{"compound": "yttrium copper tungsten oxide (YCuW2O8)", "space_group": "P-1, No. 2", "method": "HSE06", "volume [Å³ per atom]": 13, "experimental value": "YCuW2O8 (P1): volume 12.59 Å³/atom (diffraction)"}
{"compound": "Cs2LuIO6", "space_group": "Fm-3m", "method": "r2SCAN+rVV10", "volume [Å³ per atom]": 15}
{"compound": "CsNb2O4", "space_group": "Pmm2", "method": "PBEsol", "magnetic moment [μB per atom]": 0.0}
{"compound": "Gd2YAl3WO12", "space_group": "P1, No. 1", "method": "r2SCAN+U", "volume [Å³ per atom]": 11}
{"compound": "lithium magnesium hafnium oxide (Li2MgHfO4)", "space_group": "I-4m2, No. 119", "method": "PBE", "magnetic moment [μB per atom]": 0.0}
{"compound": "CuBS2", "space_group": "P-4m2, No. 115", "method": "r2SCAN", "formation energy [eV per atom]": -0.4}
{"compound": "lithium bromide (LiBr3)", "space_group": "C2/m, No. 12", "method": "r2SCAN+rVV10", "magnetic moment [μB per atom]": 0.0}
{"compound": "BeGeN2", "space_group": "Pmc2_1, No. 26", "method": "r2SCAN", "formation energy [eV per atom]": -0.8}
{"compound": "cesium barium iodide (CsBa2I5)", "space_group": "P2_1/c, No. 14", "method": "r2SCAN+rVV10", "magnetic moment [μB per atom]": 0.0}
{"compound": "manganese chromium tungsten oxide (Mn2CrWO6)", "space_group": "P1, No. 1", "method": "r2SCAN+U", "volume [Å³ per atom]": 11}
{"compound": "Ba3P2Se8", "space_group": "C2, No. 5", "method": "HSE06 under pressure (with r2SCAN's cells and pressures)", "least direct HSE06 gap's slope with the logarithm of the volume [eV]": 3.38}
{"compound": "Er2Au", "space_group": "Pnma", "method": "r2SCAN", "volume [Å³ per atom]": 25}
{"compound": "actinium aluminum iodide (AcAlI)", "space_group": "P-3m1, No. 164", "method": "rev-vdW-DF2", "calculated band gap [eV]": 0.0}
{"compound": "potassium sodium iron fluoride (K2NaFeF6)", "space_group": "Fm-3m, No. 225", "method": "HSE06", "calculated least direct gap [eV]": 5.36}
{"compound": "cesium tetrafluoroberyllate", "space_group": "Fd-3m, No. 227", "method": "PBE", "density [g/cm³]": 4.11, "energy above competing phases [meV/atom]": 204, "cohesive energy [eV/atom]": 4.25}
{"compound": "Cs2TiSiO5", "space_group": "C2", "method": "r2SCAN", "density [g/cm³]": 3.86, "energy above competing phases [meV/atom]": 36, "cohesive energy [eV/atom]": 5.55}
{"compound": "tantalum molybdenum oxide (TaMo2O6)", "space_group": "P4_2nm, No. 102", "method": "r2SCAN+U", "largest atomic moment [μB]": 1.69, "magnetisation [T]": 0.00, "lead of parallel spins over the best other order [meV per magnetic atom]": -7}
{"compound": "LaGaTeO6", "space_group": "P312, No. 149", "method": "HSE06", "magnetic moment [μB per atom]": 0.0}
{"compound": "barium iron oxide (BaFe2O6)", "space_group": "P-31m, No. 162", "method": "r2SCAN+U", "formation energy [eV per atom]": -1.6}
{"compound": "NaEuZnO3", "space_group": "P63mc", "method": "the Hubbard-I limit (on PBEsol, with multiplets scaled to measurement)", "charge-transfer energy from the filled bands to the 4f shell [eV]": 3.32, "valence of the lanthanide in the Hubbard-I limit": 3}
{"compound": "LiCo(CO3)2", "space_group": "R-3", "method": "r2SCAN", "volume [Å³ per atom]": 9}
{"compound": "sodium hexachlorotitanate", "space_group": "R-3, No. 148", "method": "r2SCAN+rVV10", "formation energy [eV per atom]": -2.0}
{"compound": "RbBiMgPdO6", "space_group": "P6322", "method": "HSE06", "calculated band gap [eV]": 3.6}
{"compound": "ordered Ba0.5Ca0.5HfO3", "space_group": "I-42m, No. 121", "method": "HSE06", "calculated band gap [eV]": 5.7}
{"compound": "calcium iron oxide (Ca2Fe3O8)", "space_group": "P-1, No. 2", "method": "r2SCAN", "density [g/cm³]": 4.02, "energy above competing phases [meV/atom]": -1, "cohesive energy [eV/atom]": 5.22}
{"compound": "CoMoTeO6", "space_group": "P21212", "method": "PBE", "magnetic moment [μB per atom]": 0.0}
{"compound": "HSi2O3F", "space_group": "C2, No. 5", "method": "r2SCAN", "magnetic moment [μB per atom]": 0.0}
{"compound": "Li11Ni4Te3O19", "space_group": "P1, No. 1", "method": "r2SCAN+U", "volume [Å³ per atom]": 9}
{"compound": "Ta3SI7", "space_group": "P3m1, No. 156", "system": "gap: HSE06, wavelength: 808, thickness: 500", "method": "an independent-particle absorption spectrum (r2SCAN+rVV10, shifted to HSE06's gap)", "calculated height of the onset of absorption above the band gap [eV]": 0.09, "refractive index at 808 nm": 3.24, "birefringence at 808 nm": 0.572}
{"compound": "Ca2Pt2In", "space_group": "Immm", "method": "r2SCAN", "density [g/cm³]": 8.62, "energy above competing phases [meV/atom]": 21, "cohesive energy [eV/atom]": 4.55, "states at Fermi level [per eV per atom]": 0.43}
{"compound": "scandium zirconium osmium chloride (Sc2Zr3Os4Cl2)", "space_group": "P-4m2, No. 115", "method": "PBE", "magnetic moment [μB per atom]": 0.0}
{"compound": "Y4AuHg3", "space_group": "P4/mmm", "method": "r2SCAN", "bulk modulus [GPa]": 78}